First-principles data

TaPtS₃Se, 2D sheet, -2% in-plane biaxial strain; DFT (r2SCAN); near-Fermi-level density of states (DOS, window half-width ≈ 0.2 eV): 0.574 states/eV per atom
Li₂AuGa (F4̄3m), P = 15 GPa; PET-OMAD-S (machine-learned potential); lowest zone-centre optic mode frequency (negative when imaginary): 192.1 cm⁻¹
Sn2Pb2Se3Te (P4/mmm); PET-OMAD-S (machine-learned potential); incompressibility: 50 GPa
Ta₂NbC₃ (P6̄2m); DFT-PBEsol; near-Fermi-level density of states (DOS, window half-width ≈ 0.2 eV): 0.600 states/eV per atom
AgZn (P4/mmm), initial space group Cmmm; WC (remark: doubtful); average Fermi velocity: 14.09 10⁵ m/s
Ga₂AlPAs₂ (Imm2), -1.2% [001] uniaxial strain; PET-OMat-S+D3(BJ) (machine-learned potential); E_strained − E_unstrained: 0.750 meV/atom; σ (uniaxial, tension positive): -0.877 GPa
ZrNiSi₂ (Pmm2); DFT-PBEsol; near-Fermi-level density of states (DOS, window half-width ≈ 0.4 eV): 0.412 states/eV per atom
half-Heusler ScPdSb; SevenNet-l3i5+D3(BJ) (machine-learned potential); atomic volume: 20.8 Å³ per atom
Pd (Im-3m); revPBE; atomic volume: 15.7 Å³ per atom; vs lab value: Pd (Fm-3m): volume = 14.71 Å³/atom (diffraction)
Cs₂MnS₂ (Ibam); DFT-PBE; d_max from S to its first coordination shell: 2.453 Å
c-BAs, +2.25% [110]/[001] shear strain; DFT (LDA); computed band gap Eg: 0.98 eV; vs lab value: unstrained BAs (cubic (zinc blende), F-43m): band gap = 1.82 eV (single crystal, 300 K, UV-visible absorption)
VCo2Si6 (P-3m1); DFT-PBE (remark: doubtful: it includes the strain energy of another functional's geometry); formation energy from the elements: -0.31 eV/atom
CuZnS2 (P-4m2); SevenNet-l3i5 (machine-learned potential); atomic volume: 18.9 Å³ per atom
Cr2AlB2 (Cmmm), +1% biaxial strain in the (100) plane; DFT-PBEsol; d_max from Cr to its first coordination shell: 2.181 Å; strain perpendicular to the (100) plane: -0.424 %
Cs₂LiPb₃I₉ (P3̄m1); hybrid DFT (HSE06); computed Eg (direct): 2.013 eV
RuNbO₄ (Cmmm); MACE-MPA-0 (machine-learned potential); atomic volume: 11.7 Å³ per atom